Computed values

Measurements on unstrained ZnS (F-43m) find a highest zone-centre phonon of 276.9 cm⁻¹ (inelastic neutron scattering at room temperature). Within PBEsol, zinc-blende ZnS (shear strain of +1.5% between the [110] and [001] directions) (remark: without LO-TO splitting) is found to have a highest optical phonon frequency at Γ of 282 cm-1.

Within PET-OMAD-S (machine-learned potential), Ge2 Si2 Ta1 W1 (space group Cmmm) is found to have a V/N of 14.6 Å3/atom.

Within r2SCAN, AlNbO4 (aluminum orthoniobate) (space group Pnc2) (under uniaxial strain of +1.6% in the [100] direction) is found to have a lowest zone-center optical phonon frequency (negative if imaginary) of 149.1 cm-1.

Al1 Cu1 Zr1 (space group P6_3/mmc) was studied in LDA, where its V/N equals 16.0 Å3/atom.

Within LDA, C1 Ge3 Pb4 (space group P3m1) is found to have a bulk elastic modulus of 46 GPa.

ordered AlAs0.8Sb0.2 (space group R3m) was studied in PBEsol (remark: without LO-TO splitting), where its highest optical phonon frequency at Γ equals 379 cm-1.

Al2 Ni1 Pt1 (space group P4/mmm) was studied in PBEsol, where its lowest zone-center optical phonon frequency (negative if imaginary) equals 111.4 cm-1.

Cs2SeI4 (space group I4/mmm) (+1.2% biaxial strain in the (001) plane) was studied in WC, where its V/N equals 50.6 Å3/atom.